Simulation summary

| compound | symmetry | case | lab value | functional | remark | volume [A^3/atom] |
|---|---|---|---|---|---|---|
| cubic NbCoCu4 intermetallic | #216 | -1.5% equibiaxial strain in (001) | - | BEEF-vdW | - | 12.7 |
| SiSbTe3 | Cm | Cm order with 33% unlike pairs | - | r2SCAN+rVV10 | - | 29.3 |
| KSbCl4 | C2/m | - | - | SevenNet-0+D3(BJ) (machine-learned potential) | - | 29.4 |
| orthorhombic RuCo4Al5 intermetallic | #65 | -0.8% equibiaxial strain in (001) | - | PBEsol | - | 11.6 |
| MgCd3S2Se2 | R3m | - | - | SevenNet-l3i5 (machine-learned potential) | - | 27.2 |
| cubic nickel digermanide (NiGe2) | #225 | - | - | r2SCAN | - | 15.3 |
| La3Ru2Al3 | C2/m | - | - | PET-OMat-S (machine-learned potential) | - | 24.0 |
| Y2Nb3VGe4 | C222 | - | - | PET-OMat-S (machine-learned potential) | - | 19.2 |
| trigonal In5AlP5Sb | #156 | uniaxial [1-100] strain of +2% | - | PET-OMat-S (machine-learned potential) | - | 27.1 |
| rhombohedral SrLa2Pd9 intermetallic | #166 | under an applied pressure of 4 GPa | - | PBEsol | - | 18.1 |
| rhombohedral Cd7ZnS7Se | #160 | - | - | r2SCAN | - | 25.1 |
| monoclinic C6H8N8O8 | #12 | under an applied pressure of 4.5 GPa | C6H8N8O8 (C2/m) at ambient pressure: volume = 9.69 Å³/atom (294 K, diffraction) | PET-OMAD-S+D3(BJ) (machine-learned potential) | - | 8.0 |
| La2ScAlO6 | P-6m2 | - | - | HSE06 | - | 17.5 |
| orthorhombic KH2OCl | #51 | - | - | HSE06 | - | 19.0 |
| orthorhombic CH4P2Se | #18 | under an applied pressure of 0.5 GPa | - | BEEF-vdW | - | 18.2 |
| hexagonal palladium silicide (Pd2Si) | #189 | -2% equibiaxial strain in (11-20) | unstrained Pd2Si (P-62m): volume = 13.94 Å³/atom (diffraction) | HSE06 | - | 13.8 |
| Fe4IrCoSi2 | P-4m2 | - | - | PET-OMat-S (machine-learned potential) | - | 11.7 |
| orthorhombic vanadium tungsten oxide (V2W3O12) | #60 | - | - | r2SCAN+D3(BJ)-ATM | - | 16.5 |
| GaB4As3PSb | P1 | +2% biaxial strain in the (100) plane | - | PBEsol | - | 16.0 |
| TiFeNiGa | F-43m | - | - | PET-OMat-S (machine-learned potential) | not the ground state | 12.6 |
| LaAu2Li2 | I4/mmm | - | - | CHGNet 0.3.0 (machine-learned potential) | doubtful: it relaxed to a cell whose proportions differ from the given one's by over 8% | 21.2 |
| rhombohedral Cu2PdSn intermetallic | #160 | under an applied pressure of 2.5 GPa | - | PBEsol | - | 14.3 |
| tetragonal cobalt nickel silicide (CoNi2Si6) | #139 | - | - | PBEsol | - | 12.7 |
| GeCN2 | P63/mmc | - | - | SevenNet-l3i5 (machine-learned potential) | - | 13.9 |
| tetragonal nickel oxide (NiO) | #87 | - | NiO (Fm-3m): volume = 9.11 Å³/atom (diffraction) | BLYP | - | 11.4 |
| cubic silicon tetrachloride (SiCl4) | #217 | under an applied pressure of 1 GPa | - | r2SCAN+D3(BJ) | - | 28.6 |
| tetragonal Fe7Al intermetallic | #139 | - | - | MEAM (force field) | - | 11.9 |
| tetragonal ZnMg4S2Se3 | #119 | - | - | PBEsol | - | 23.9 |
| monoclinic TiPt2S5Se | #8 | uniaxial [100] strain of +1.5% | - | r2SCAN+D3(BJ) | - | 19.5 |
| ilmenite-type zinc metagermanate | #148 | - | - | SevenNet-0+D3(BJ) (machine-learned potential) | - | 10.1 |
| tetragonal RuRh2Al3 intermetallic | #123 | - | - | PBEsol | - | 13.2 |
| ZrSiC2 | P3m1 | -0.75% biaxial strain in the (0001) plane | - | MACE-MPA-0 (machine-learned potential) | - | 13.4 |